[r²SCAN] A15 Zr3Au: volume = 20.9 Å³ per atom; vs experiment: volume 20.64 Å³/atom (diffraction)
[r²SCAN] hcp Re, +1.5% biaxial strain in the (10-10) plane: volume = 15.0 Å³ per atom; vs experiment: unstrained Re (P63/mmc): volume 14.71 Å³/atom (diffraction)
[GGA-PBEsol] TiMo3 (space group P2/m): D(E) averaged from about 0.2 eV below to about 0.2 eV above EF = 0.795 states/eV per atom, ⟨vF⟩ = 4.673 10⁵ m/s, G_VRH = 89.67 GPa, modulus of elasticity (Hill average) = 238.7 GPa, unscreened plasma energy averaged over polarisation directions = 6.603 eV, bulk resistivity × MFP, directional mean = 7.170 10⁻¹⁶ Ω m²
[LDA] CsCl-type MgLa, -1% uniaxial strain along [001] (remark: without LO-TO splitting): highest optical phonon frequency at Γ = 209 cm-1
[PET-OMAD-S (machine-learned potential)] RbLuSe2 (space group R-3m): volume = 28.7 Å³ per atom; vs experiment: volume 29.06 Å³/atom (153 K, diffraction)
[GGA-PBEsol] NaCl-type YAs, -1.5% biaxial strain in the (001) plane: volume = 23.1 Å³ per atom; vs experiment: unstrained YAs (Fm-3m): volume 24.21 Å³/atom (diffraction)
[GGA-PBEsol] rock-salt KBr: longitudinal wave velocity of the polycrystalline aggregate = 3.066 km s⁻¹, transverse elastic wave velocity in the polycrystal = 1.705 km s⁻¹, Debye temperature from elastic constants = 172.4 K; vs experiment: longitudinal speed of sound 3.08 km/s (at 298 K), transverse speed of sound 1.696 km/s (rock salt, single crystal, 300 K, Hill average of single-crystal constants, ultrasonic pulse), Debye temperature 174 K (near absolute zero)
[rev-vdW-DF2] FeAs2 (space group Pnnm), at 5 GPa: volume = 14.9 Å³ per atom; vs experiment: FeAs2 (Pnnm) at ambient pressure: volume 15.19 Å³/atom (diffraction)
[GGA-PBE] rock-salt NaBr (space group Fm-3m), at 6 GPa: C44 = 10.38 GPa, νH = 0.321, longitudinal wave velocity of the polycrystalline aggregate = 4.278 km s⁻¹, transverse elastic wave velocity in the polycrystal = 2.198 km s⁻¹, Debye temperature from elastic constants = 259.0 K; vs experiment: NaBr (Fm-3m) at ambient pressure: C44 10.7 GPa (4.2 K), Poisson's ratio 0.26, transverse speed of sound 1.885 km/s (298 K), Debye temperature 225 K (from elastic constants at 4.2 K); NaBr (rock salt, Fm-3m) at ambient pressure: longitudinal speed of sound 3.355 km/s (295 K, Hill average of single-crystal elastic constants, ultrasonic pulse)
[GGA-PBEsol] Hf2VTiN4 (space group I4/mmm) (remark: not the ground state): D_calc = 10.26 g/cm3, average nearest-neighbor distance ⟨dNN⟩ = 2.169 Å, length of lattice vector a = 4.370 Å, c-axis lattice parameter = 8.679 Å, average nearest-neighbor distance at the 6-coordinate V site = 2.181 Å
[WC] MgAgAs-type LuNiSb (remark: doubtful: the gap is so narrow that the bands may be inverted): me* = 0.69 m0
[GGA-PBE] half-Heusler HfNiSi: directional harmonic mean hole mass ⟨1/mh*⟩⁻¹ = 0.673 m0, G_VRH = 87.14 GPa, modulus of elasticity (Hill average) = 220.2 GPa, C11 = 269.7 GPa, C12 = 97.94 GPa
[LDA] RbLiSe (space group P4/nmm): me* = 0.25 m0
[GGA-PBE] zinc-blende ZnS (space group F-43m), +1.5% biaxial strain in the (001) plane: directional harmonic mean hole mass ⟨1/mh*⟩⁻¹ = 0.368 m0, strain energy = 2.447 meV atom⁻¹, average of the two in-plane principal stresses (tension taken as positive) = 1.272 GPa; vs experiment: unstrained ZnS (zincblende, F-43m): hole mass 0.59 m_e (300 K)
[optB88-vdW] fluorite-type SrCl2 (space group Fm-3m): volume = 28.5 Å³ per atom; vs experiment: volume 28.23 Å³/atom (diffraction)
[mBJ] rutile SnO2 (space group P42/mnm), +1.5% biaxial strain in the (001) plane: directional harmonic mean hole mass ⟨1/mh*⟩⁻¹ = 1.776 m0